DFT results

## TlCr5Se8 (C2/m)
r²SCAN0 results
μ_spin(Cr): 3.06 μB

## cubic Laves phase Cr₂Zr
rev-vdW-DF2 results
μ_spin(Cr): 0.00 μB

## monoclinic CrP₄ (No. 15)
r²SCANh results
μ_spin(Cr): 2.13 μB

## monoclinic CrCl₃
revTPSS results
μ_spin(Cr): 2.66 μB
experiment: CrCl3 (R-3): ordered moment 2.86 μB (for Cr, at 5.5 K, by neutron diffraction, on a single crystal)